First-principles data

Sn2PbSrO6 (space group I-42m) by SevenNet-0 (machine-learned potential) (remark: without LO-TO splitting) → maximum zone-center phonon frequency (no LO-TO splitting) 714 cm-1
In2Ga2Se3Te (space group Cm), +3% biaxial strain in the (100) plane, other dimensions held by LDA → E(ε) − E(0) 15.09 meV atom⁻¹, mean in-plane normal stress in the tension-positive convention 2.786 GPa
GeSiO4 (space group P1), P1 order with 50% unlike pairs by SevenNet-l3i5 (machine-learned potential) (remark: doubtful: the cells may differ in a second way, such as a distortion that only some of them made, so their differences needn't come from the stated change) → total energy with respect to the C2 configuration with 75% unlike-atom pairs -13.54 meV atom⁻¹
magnesium metagermanate ilmenite, at 2.5 GPa by PBE+D3 → computed lowest direct band-gap energy E_dir 3.731 eV [expt.: MgGeO3 (Pbca) at ambient pressure: optical gap 5.68 eV (polycrystal, 295 K, diffuse reflectance)]
PdTi3Si4 (space group Pm), +1% biaxial strain in the (001) plane by PET-MAD-S 1.6 (machine-learned potential) → E(ε) − E(0) 1.877 meV atom⁻¹, mean in-plane normal stress in the tension-positive convention 2.003 GPa
cupric oxide (space group P4_2/mmc), +3% shear strain between [110] and [001] by WC → electronic density of states near the Fermi level (within about 0.2 eV) 0.558 states/eV per atom, ⟨vF⟩ 2.967 10⁵ m/s, E(ε) − E(0) 0.258 meV atom⁻¹, shear component of the stress tensor 0.276 GPa
Ti2ZrTaN4 (space group C2/m), on the lattice of HfZrTi2N4 by r²SCAN+D3(BJ) → electronic density of states near the Fermi level (within about 0.2 eV) 0.417 states/eV per atom
Cr3V2O8 (space group P21) by PBE+U → largest on-site spin moment 3.010 Bohr magnetons
half-Heusler CoNbSb, +0.8% biaxial strain in the (001) plane by LDA (remark: doubtful: the average over energy may be far from the value at the Fermi level itself, and can even change the other way) → electronic density of states near the Fermi level (within about 0.2 eV) 1.512 states/eV per atom
Ba2TaSnO6 (space group P4/mmm), on the lattice of Pb2TaSnO6 by LDA (remark: doubtful) → nearest-neighbor distance averaged over all atoms 2.153 Å
cubic lanthanum aluminate, -1% biaxial strain in the (111) plane by GGA-PBEsol → conduction-band effective mass 0.53 m₀
MnNi2SnS6 (space group Cm) by rev-vdW-DF2 → cell volume per atom 17 Å^3/atom
berndtite (tin disulfide) (space group P-3m1), +0.8% biaxial strain in the (0001) plane by PBE+D3(BJ) → lowest optical phonon frequency at Γ (imaginary shown as negative) 197.9 cm-1, ε∞ (isotropic average) 8.253, mean long-wavelength refractive index 2.873 [expt.: unstrained SnS2 (CdI2 type, P-3m1): refractive index 2.72 (single crystal, at 2100 nm, in the basal plane, 300 K, reflectivity); unstrained SnS2 (P-3m1): electronic permittivity 5.7 (along c, infrared reflectivity)]
spinel cadmium chromium selenide (space group Fd-3m) by GGA-PBE → cell volume per atom 23 Å^3/atom [expt.: volume 22.07 Å³/atom (diffraction)]
In2GeSiO7 (space group Cm), -1.5% biaxial strain in the (100) plane by GGA-PBE → lowest optical phonon frequency at Γ (imaginary shown as negative) 92.63 cm-1
BaLiAs (space group P-6m2) by HSE → computed E_gap 1.2 eV